{"compound": "Mg6GaGe2", "space_group": "P-62m", "method": "r2SCAN meta-GGA", "volume [Å³/atom]": 20}
{"compound": "MnAl4As2P2Se", "space_group": "Imm2", "method": "HSE06 hybrid DFT", "volume [Å³/atom]": 22}
{"compound": "CaYFeO4", "space_group": "Cmc21", "method": "r²SCAN+U", "volume [Å³/atom]": 12}
{"compound": "ScTi2O4N", "space_group": "Cmcm", "method": "r2SCAN meta-GGA", "volume [Å³/atom]": 12}
{"compound": "Nb2PdTe6", "space_group": "P-31m", "method": "r²SCAN+rVV10", "volume [Å³/atom]": 28}
{"compound": "Tl2Ba2Pb2Mg3Ge4S16", "space_group": "I-42d", "method": "HSE06 hybrid DFT", "volume [Å³/atom]": 26}
{"compound": "ZrSnSi2Se6", "space_group": "C2", "method": "r²SCAN+rVV10", "volume [Å³/atom]": 26}
{"compound": "TiRuSi2Se6", "space_group": "R3", "method": "r²SCAN+rVV10", "volume [Å³/atom]": 22}
{"compound": "ScRuZnH6", "space_group": "F-43m", "method": "r2SCAN meta-GGA", "volume [Å³/atom]": 8}
{"compound": "GeSiTe3", "space_group": "C2", "method": "HSE06 hybrid DFT", "volume [Å³/atom]": 36}
{"compound": "TiNbCu", "space_group": "P4/nmm", "method": "r2SCAN meta-GGA", "volume [Å³/atom]": 15}
{"compound": "HfSnC6", "space_group": "P63mc", "method": "r2SCAN meta-GGA", "volume [Å³/atom]": 19}
{"compound": "MnHf4S8", "space_group": "F-43m", "method": "r²SCAN+rVV10", "volume [Å³/atom]": 21}
{"compound": "Be3PdTe4", "space_group": "P-4m2", "method": "r²SCAN+rVV10", "volume [Å³/atom]": 23}
{"compound": "La2HfO5", "space_group": "Pnma", "method": "r2SCAN meta-GGA", "volume [Å³/atom]": 16}
{"compound": "Zr2CoNiGeSb", "space_group": "P21/m", "method": "r2SCAN meta-GGA", "volume [Å³/atom]": 17}
{"compound": "YScO3 (yttrium scandate)", "space_group": "P63cm", "method": "r2SCAN meta-GGA", "volume [Å³/atom]": 13}
{"compound": "HfAu2", "space_group": "P6222", "method": "r2SCAN meta-GGA", "volume [Å³/atom]": 19}
{"compound": "KLaSe2", "space_group": "R-3m", "method": "r²SCAN+rVV10", "volume [Å³/atom]": 32}
{"compound": "KBiTi2O6", "space_group": "Pma2", "method": "r2SCAN meta-GGA", "volume [Å³/atom]": 13}
{"compound": "LiBO2 (lithium metaborate)", "space_group": "R-3m", "measured": "LiBO2 (P21/c): volume = 9.26 Å³/atom (diffraction)", "method": "r2SCAN meta-GGA", "volume [Å³/atom]": 10}
{"compound": "Mg2Ir3Sb", "space_group": "P-3m1", "method": "r2SCAN meta-GGA", "volume [Å³/atom]": 15}
{"compound": "Al3AsSe3", "space_group": "R3m", "method": "r²SCAN+rVV10", "volume [Å³/atom]": 24}
{"compound": "YTa2O5N", "space_group": "Pna21", "method": "HSEsol", "volume [Å³/atom]": 12}
{"compound": "RuRh3In4", "space_group": "P4/mmm", "method": "r²SCAN+rVV10", "volume [Å³/atom]": 16}
{"compound": "LiErHg2", "space_group": "Fm-3m", "method": "r2SCAN meta-GGA", "volume [Å³/atom]": 21}
{"compound": "Hf7C5Cl4", "space_group": "P3m1", "method": "r2SCAN meta-GGA", "volume [Å³/atom]": 16}
{"compound": "Ca3Al2Sb4", "space_group": "C2/c", "method": "r2SCAN meta-GGA", "volume [Å³/atom]": 30}
{"compound": "BaAl2Sb2O7", "space_group": "R32", "method": "r²SCAN+rVV10", "volume [Å³/atom]": 17}
{"compound": "ZnIrSbS2", "space_group": "Pca21", "method": "r²SCAN+rVV10", "volume [Å³/atom]": 19}
{"compound": "ZnGaAsS", "space_group": "Pmm2", "method": "r²SCAN+rVV10", "volume [Å³/atom]": 21}
{"compound": "LiZnPSe4", "space_group": "I-4", "method": "r²SCAN+rVV10", "volume [Å³/atom]": 24}